DFT results

DFT (PBEsol) run on TaN, (11-20) film, about 9 Å thick, with W for the outermost Ta finished: density of electronic states g(E) within roughly 0.2 eV on either side of the Fermi level = 0.441 states/eV per atom
r2SCAN meta-GGA run on CNNbTi (R3m, rhombohedral) finished: ΔE_f = -1.25 eV/atom
PBE0@PBE run on alpha-quartz BeF2, (0001) facet, 7.0 Å thick layer finished: computed minimum direct band gap = 10.25 eV
r2SCAN+rVV10 run on C, Li substituting for C in a sheet, 1.39% Li (remark: doubtful: the moment doesn't fit the electron count, so bands are partly filled on this k-mesh) finished: total spin moment m_s of the cell = 2 μ_B, maximum atom-resolved spin moment = 0.238 μ_B
r2SCAN meta-GGA run on MoSe3TeW, isolated sheet (remark: doubtful) finished: ionization potential (IP) = 5.49 eV
r2SCAN+D3(BJ) run on AgP2Se6V (C2, monoclinic) finished: a = 6.340 angstrom, cell length b = 10.99 angstrom, c lattice constant = 6.950 angstrom, D_calc = 4.985 g/cc, mean distance to the closest neighbouring atom = 2.297 angstrom, conventional unit-cell parameter β = 107.1 degrees [measured: a = 6.34, b = 11.02, c = 6.982 Å (on the paper's own axes)]
LAK run on O7Si2Y2, (110)-oriented film, approx. thickness 11 Å, Se instead of the outermost O finished: ionization potential (IP) = 6.82 eV
PBE0 run on BaSrTi2O6 (R3m), Sn substituting for Ti (site 1 of 2), 1 in 6 finished: computed largest energy gap near the Fermi level = 4.289 eV, computed HOMO-LUMO gap = 4.289 eV [measured: Ba0.5Sr0.5TiO3 (alloy, Pm-3m): optical gap 3.96 eV (film)]
DFT (PBEsol) run on Cd5SeTe4 (Cm) finished: a = 7.869 angstrom, cell length b = 4.543 angstrom, c lattice constant = 18.70 angstrom
DFT (PBE) run on NbW2Si6 (C2/m), (100) surface, 16.0 Å film finished: γ_surf = 2.22 J m⁻²
revTPSS run on AuBr3Cs perovskite (I4/mmm, tetragonal), (100) facet, 4.0 Å thick layer finished: ionization potential (IP) = 5.63 eV
DFT-LDA run on Ga4Se7Sn (Pc, monoclinic), neutral V_Ga defect (site 3 of 4), supercell size: 24 atoms, reference: pure elements (remark: doubtful: it includes the strain energy of another functional's geometry) finished: E_f = 2.84 eV
PBE+D3 run on Li2AgSn2 (I41/amd), (001) surface, 14.9 Å film finished: work function φ = 4.02 eV
DFT (PBEsol) run on chalcopyrite CdGeP2 (I-42d) finished: ΔE_f = -0.10 eV/atom [measured: formation enthalpy -0.252 eV/atom]
SevenNet-l3i5 (machine-learned potential) run on W, (110) facet, 4.5 Å thick layer finished: γ_surf = 3.37 J m⁻² [measured: W (Im-3m): mean surface energy 2.765 J/m²]
vdW-DF-C09 run on Al2GaInO6 (R3, rhombohedral), Pb_Al defect (site 2 of 2), substitution level 1/8 finished: computed largest energy gap near the Fermi level = 1.546 eV, computed HOMO-LUMO gap = 0.000 eV
DFT-LDA run on HfO4Sn (I41md, tetragonal) finished: computed band-gap energy = 2.23 eV
DFT (PBEsol) run on θ-Al2Cu (I4/mcm), (101) surface, 5.6 Å film finished: computed band-gap energy = 0.00 eV [measured: bulk Al2Cu (Al2Cu type, I4/mcm): band gap 0 eV (a metal, no gap)]
HSE06 hybrid DFT run on AlCl3 (C2/m, monoclinic), isolated sheet, 3-layer stack finished: ionization potential (IP) = 8.78 eV
RPBE run on rock-salt SrTe, (110) facet, 11.9 Å thick layer (remark: doubtful: it includes the strain energy of another functional's geometry) finished: γ_surf = 0.50 J m⁻²
WC run on wurtzite CdTe (P63mc, hexagonal), (10-10) facet, 8.1 Å thick layer finished: ionization potential (IP) = 5.38 eV [measured: CdTe (phase not stated): ionisation energy 5.78 eV (photothreshold)]
DFT (PBEsol) run on CaSi, (001)-oriented film, approx. thickness 8 Å, Sr instead of the outermost Ca finished: work function φ = 2.81 eV
DFT (PBEsol) run on ZrTaC2 (R-3m), (11-20) surface, 6.4 Å film finished: work function φ = 3.74 eV
DFT (PBE) run on Ge5Pb2Si3 (I-4m2, tetragonal), P_Ge defect (site 1 of 3), P doping level: 10% finished: density of electronic states g(E) within roughly 0.4 eV on either side of the Fermi level = 0.189 states/eV per atom
PET-OMAD-S (machine-learned potential) run on GaAl3N3P (P3m1), (11-20) surface, 6.6 Å film finished: γ_surf = 1.10 J m⁻²
WC run on half-Heusler FeSbV, (110) facet, 4.1 Å thick layer (remark: doubtful) finished: work function φ = 4.10 eV
r2SCAN meta-GGA run on alpha-O2Pt (P-3m1, trigonal), isolated sheet, 1 ML finished: electron affinity χ = 5.30 eV
DFT (PBEsol) run on Au2Mn (I4/mmm, tetragonal), (001) facet, 4.3 Å thick layer finished: mean distance to the closest neighbouring atom = 2.759 angstrom, film thickness t from the outermost nuclear positions = 2.865 angstrom, shortest interatomic contact = 2.759 angstrom
DFT (PBEsol) run on wurtzite GaN (P63mc), Si substituting for Ga, 5.56% Si finished: a = 3.179 angstrom, c lattice constant = 5.193 angstrom, avg. dopant–NN distance (4 neighbors) = 1.788 angstrom, relative change in mean atomic volume = 0.008 %
DFT (PBE) run on As2In3N (P3m1, trigonal), neutral N_As defect (site 2 of 2), supercell size: 24 atoms, reference: pure elements (remark: doubtful: it includes the strain energy of another functional's geometry) finished: E_f = 0.13 eV
r2SCAN meta-GGA run on CoHfNiSi2 (I-4m2, tetragonal), (100) facet, 3.7 Å thick layer finished: mean distance to the closest neighbouring atom = 2.230 angstrom, film thickness t from the outermost nuclear positions = 3.110 angstrom, shortest interatomic contact = 2.177 angstrom
DFT (PBEsol) run on ZnSiAsSb (R3m), neutral Zn interstitial, 28-atom cell finished: density of electronic states g(E) within roughly 0.4 eV on either side of the Fermi level = 0.175 states/eV per atom